First-principles data

* orthorhombic BeSiP₂ in Pna2₁: r²SCAN atomic volume 16.7 Å^3/atom
* HfZr2N4 in Cmcm: r²SCAN atomic volume 12.2 Å^3/atom
* rhombohedral Cu₃₁TlO₄₈ in R3: r2SCAN+U atomic volume 9.6 Å^3/atom
* Li2LaGdNb20O32 in P1: r²SCAN atomic volume 13.0 Å^3/atom
* tetragonal AlCuNi₂ in I4/mmm: r²SCAN atomic volume 11.2 Å^3/atom
* tetragonal Sn₂CaSrSe₂S₂ in I4/mmm: r²SCAN atomic volume 26.5 Å^3/atom
* monoclinic Nd₂La₄O₉ in C2/m: r²SCAN atomic volume 16.5 Å^3/atom
* ZnInGaSnN4 in I-4: r²SCAN atomic volume 13.4 Å^3/atom
* trigonal Cs₃KTe₂O₆ in P321: r2SCAN+rVV10 atomic volume 23.5 Å^3/atom
* MgVO2 in I41/amd: r2SCAN+U atomic volume 9.7 Å^3/atom
* trigonal aluminum telluride in P3₁: HSE06 atomic volume 32.4 Å^3/atom
* hexagonal GaZnEr in P6₃mc: r²SCAN atomic volume 19.3 Å^3/atom
* monoclinic GaPt₂GeSe₈ in P2/m: r²SCAN atomic volume 21.9 Å^3/atom
* orthorhombic Ga₃SbAs₂ in Imm2: r2SCAN+rVV10 atomic volume 24.4 Å^3/atom
* monoclinic GaMg₂SbN₄ in P2/c: r2SCAN+rVV10 atomic volume 10.4 Å^3/atom
* triclinic Mo₇Ta₁₆CrO₄₈ in P1̄: r2SCAN+U atomic volume 12.4 Å^3/atom
* La2OTe2 in P21/c: r²SCAN atomic volume 29.4 Å^3/atom
* tetragonal SbB₄As₃O₁₆ in P4̄: r²SCAN atomic volume 11.8 Å^3/atom
* monoclinic Nb₁₁BiTe₁₆ in Pm: r²SCAN atomic volume 27.6 Å^3/atom
* TlTiTe2 in P63/mmc: r²SCAN atomic volume 29.3 Å^3/atom
* orthorhombic Pd₂CeBa in Pmmn: r²SCAN atomic volume 27.9 Å^3/atom
* 2H-tantalum disulfide: r2SCAN+rVV10 atomic volume 19.7 Å^3/atom; vs experimental value: volume 19.18 Å³/atom (diffraction)
* tetragonal samarium oxybromide in P4/nmm: r²SCAN atomic volume 21.8 Å^3/atom; vs experimental value: volume 20.50 Å³/atom (diffraction)
* rhombohedral magnesium indium telluride in R3̄m: r2SCAN+rVV10 atomic volume 34.0 Å^3/atom
* hexagonal Zr₇Hf₆AsN₁₂ in P6̄m2: r²SCAN atomic volume 12.4 Å^3/atom
* trigonal Bi₂Pt₅Sb₄ in P3̄m1: r2SCAN+D4 atomic volume 22.4 Å^3/atom
* triclinic ReGa₂₃B₈N₃₂ in P1: HSE06 atomic volume 10.4 Å^3/atom
* tetragonal Pt₁₂TaTm₃ in P4/mmm: r²SCAN atomic volume 16.4 Å^3/atom
* Be11PdSe12 in P321: r²SCAN atomic volume 18.0 Å^3/atom
* Li4NH in I41/a: r²SCAN atomic volume 9.6 Å^3/atom; vs experimental value: volume 9.79 Å³/atom (293 K, diffraction)
* tetragonal TaScN in P4/nmm: r²SCAN atomic volume 13.8 Å^3/atom
* rhombohedral GdGe₂₆Si₂₆Bi in R3m: HSEsol atomic volume 21.4 Å^3/atom